{"compound": "IrNi8", "space_group": "I4/mmm, tetragonal", "method": "DFT-r2SCAN", "volume [Å³/atom]": 11.0}
{"compound": "KU2S6", "space_group": "Immm, orthorhombic", "method": "MACE-MPA-0 (machine-learned potential)", "lowest optical phonon at the zone centre (negative if imaginary) [cm⁻¹]": 54.35}
{"compound": "wolframite-type iron(III) niobate", "system": "-1% (001) biaxial strain", "experiment": "unstrained FeNbO4 (P2/c): volume = 10.82 Å³/atom (diffraction)", "method": "MACE-MPA-0 (machine-learned potential)", "volume [Å³/atom]": 11.3}
{"compound": "Hf2CrZn", "space_group": "P4/mmm", "method": "DFT-r2SCAN", "volume [Å³/atom]": 17.2}
{"compound": "Sn2TiPbO6", "space_group": "P4mm, tetragonal", "method": "DFT-HSE06", "remark": "doubtful: it includes the strain energy of another functional's geometry", "energy of formation [eV/atom]": -1.87}
{"compound": "Cd4MgPbSe4Te2", "space_group": "Pmm2, orthorhombic", "system": "3 GPa", "method": "MACE-MPA-0 (machine-learned potential)", "volume [Å³/atom]": 31.2}
{"compound": "Ti2In3", "space_group": "Fdd2", "method": "mBEEF", "calculated band gap [eV]": 0.00}
{"compound": "GaB2NAs2", "space_group": "P3m1, trigonal", "method": "DFT-r2SCAN", "elastic constant C33 [GPa]": 359.1, "elastic constant C44 [GPa]": 96.58, "Poisson's ratio (Hill average)": 0.178, "longitudinal speed of sound in a polycrystal [km/s]": 7.512, "transverse speed of sound in a polycrystal [km/s]": 4.700, "elastic Debye temperature [K]": 653.9}
{"compound": "ordered SnS1.5Te0.5", "space_group": "P3m1, trigonal", "system": "uniaxial [1-100] strain of -3%", "method": "DFT (LDA)", "density of states within about 0.2 eV of the Fermi level [states/eV per atom]": 0.295}
{"compound": "LiGaC4N4", "space_group": "P-43m, cubic", "method": "WC", "lowest optical phonon at the zone centre (negative if imaginary) [cm⁻¹]": 56.02}
{"compound": "SrHOCl", "space_group": "P6_3mc, hexagonal", "method": "HSE06+BSE", "binding energy of the lowest direct exciton [eV]": 0.863, "energy of the lowest bright exciton [eV]": 5.693, "refractive index at 589 nm with excitons": 1.786}
{"compound": "Ba2ZnO3", "space_group": "Immm", "experiment": "Ba2ZnO3 (C2/c): volume = 17.36 Å³/atom (diffraction)", "method": "DFT-r2SCAN", "volume [Å³/atom]": 17.6}
{"compound": "ordered LiMg0.5Cd0.5As", "space_group": "P-4m2, tetragonal", "method": "MACE-MPA-0+D3(BJ) (machine-learned potential)", "energy of formation [eV/atom]": -0.61}
{"compound": "BePbSn2As4", "space_group": "I-4, tetragonal", "method": "PET-MAD-S 1.6 (machine-learned potential)", "elastic constant C44 [GPa]": 0.56, "Poisson's ratio (Hill average)": 0.461}
{"compound": "Ba2OTe", "space_group": "P4/nmm, tetragonal", "system": "-1% (001) biaxial strain", "experiment": "unstrained Ba2OTe (P4/nmm): volume = 31.49 Å³/atom (200 K, diffraction)", "method": "DFT-PBEsol", "volume [Å³/atom]": 30.9}
{"compound": "AgAu8In3", "space_group": "R3m, rhombohedral", "method": "DFT-PBEsol", "energy of formation [eV/atom]": -0.03}